Simulation summary

trigonal ScGe2SbSe5 (space group P3m1, #156) by rev-vdW-DF2 -> V/N 24 A^3/atom
orthorhombic ZrNbTi2Si4 (space group Pmm2, #25), at 5 GPa by PBEsol -> computed band-gap energy 0.0 eV
rhombohedral GeHf5N8 (space group R-3m, #166) by PBE0@PBE -> computed direct band gap 2.615 eV
CuBiO2 (space group P3m1), at 4 GPa by MACE-MPA-0 (machine-learned potential) (remark: doubtful) -> V/N 16 A^3/atom
orthorhombic SnTiSi2O8 (space group Pmmm, #47) by MACE-MPA-0 (machine-learned potential) -> V/N 10 A^3/atom
double perovskite MgLa2TiO6 by HSE06 -> computed direct band gap 4.834 eV
tetragonal Li2SrSnS4 (space group I-42m, #121), at 3 GPa by PBEsol -> computed direct band gap 2.424 eV; vs lab value: Li2SrSnS4 (I-42m) at ambient pressure: band gap = 3.1 eV (powder, optical absorption edge)
orthorhombic Si3GeSn2 (space group Imm2, #44) by GFN1-xTB (tight binding) -> V/N 26 A^3/atom
trigonal ordered CuIn0.5Ga0.5O2 (space group P-3m1, #164) by GW (G₀W₀@PBE) -> computed band-gap energy 1.6 eV
Fe2GeS4 (space group Fd-3m) by optB88-vdW -> density of states N(E) averaged over approximately E_F ± 0.4 eV 0.473 states/eV per atom
orthorhombic Ba2SrTi3O9 (space group Amm2, #38) by PBEsol -> V/N 12 A^3/atom
tetragonal Mo5RuAl2 (space group P-4m2, #115), +1.6% biaxial strain in the (110) plane, other dimensions held by PBEsol (remark: doubtful) -> density of states N(E) averaged over approximately E_F ± 0.2 eV 0.613 states/eV per atom
trigonal ordered GaTe0.5Se0.5 (space group P3m1, #156), at 6 GPa by LDA -> computed direct band gap 0.389 eV; vs lab value: GaTe0.5Se0.5 (alloy, monoclinic, C2/m): band gap = 1.8 eV (nanostructure, photoluminescence)
SiO2 (space group Fd-3m), +2.4% uniaxial strain along [001] by B3LYP -> computed direct band gap 7.287 eV; vs lab value: unstrained SiO2 (P42/mnm): optical gap = 8.75 eV (single crystal, 290 K, optical absorption threshold)
tetragonal Fe2Pt3Ni3 (space group P4mm, #99), +2% biaxial strain in the (001) plane, other dimensions held by PBEsol -> avg. NN distance r_NN 2.548 angstrom, shortest Ni–X distance (X in the first shell) 2.487 angstrom, largest Ni–ligand distance in the first coordination shell 2.701 angstrom
rhombohedral KCu3O2 (space group R-3m, #166) by SevenNet-l3i5 (machine-learned potential) (remark: without LO-TO splitting) -> maximum zone-center phonon frequency (no LO-TO splitting) 526 cm-1
monoclinic Hf3SnO8 (space group P2/m, #10) by revPBE -> computed band-gap energy 3.2 eV
tetragonal chromium phosphide (space group I4/mmm, #139) by PBE -> density of states N(E) averaged over approximately E_F ± 0.4 eV 0.596 states/eV per atom, max. atomic spin moment m_s 2.126 μB
rhombohedral Zr4WC5 (space group R-3m, #166), +1% biaxial strain in the (0001) plane by LAK -> computed band-gap energy 0.0 eV
α-PbO2-type tin dioxide by PBEsol (remark: doubtful) -> V/N 12 A^3/atom; vs lab value: SnO2 (P42/mnm): volume = 11.91 Å³/atom (diffraction)
zinc-blende InSb (space group F-43m), -1.6% uniaxial strain along [111] by LDA -> energy relative to the unstrained structure 1.808 meV/atom, σ_uniaxial (tensile > 0) -1.111 GPa
tetragonal Sc2AlN3 (space group P4/mmm, #123) by PBEsol -> Voigt–Reuss–Hill shear modulus 170.7 GPa, modulus of elasticity (Hill average) 406.7 GPa, single-crystal elastic constant C11 455.6 GPa, single-crystal elastic constant C12 73.64 GPa, single-crystal elastic constant C13 125.7 GPa, single-crystal elastic constant C33 414.0 GPa
orthorhombic FeNiB2 (space group Pmc21, #26) by WC (remark: doubtful: it includes the strain energy of another functional's geometry) -> ΔH_f -0.4 eV atom⁻¹
tetragonal Rb6PbO5 (space group I4mm, #107) by PBE -> electron effective mass m* 0.45 m0
SnSi2 (space group P3m1) by BLYP -> density of states N(E) averaged over approximately E_F ± 0.4 eV 0.148 states/eV per atom
trigonal Tl9Sb2AsS9 (space group P3m1, #156) by RPBE (remark: doubtful) -> reciprocal of the direction-averaged inverse hole effective mass 0.540 m0
alpha-beryllium sulfate, -2% uniaxial strain along [110] by PBEsol (remark: without LO-TO splitting) -> maximum zone-center phonon frequency (no LO-TO splitting) 1095 cm-1
CaYScO4 (space group I4mm) by mBJ -> reciprocal of the direction-averaged inverse hole effective mass 1.691 m0
germanium selenide, two-dimensional crystal, +0.5% biaxial strain in its plane by PBEsol -> lowest ω_opt(Γ) (< 0 if imaginary) 70.90 cm-1
cubic NaTaO3 (space group Pm-3m), +3% biaxial strain in the (001) plane, other dimensions held by LDA -> energy relative to the unstrained structure 34.76 meV/atom, half-trace of the in-plane stress tensor (compression negative) 14.54 GPa
2H-AuAlO2 (space group P63/mmc, #194), -0.5% biaxial strain in the (0001) plane by PBEsol (remark: doubtful) -> c-axis length 12.30 angstrom
tetragonal Hf4NiGa5 (space group P4/m, #83) by PBE -> V/N 17 A^3/atom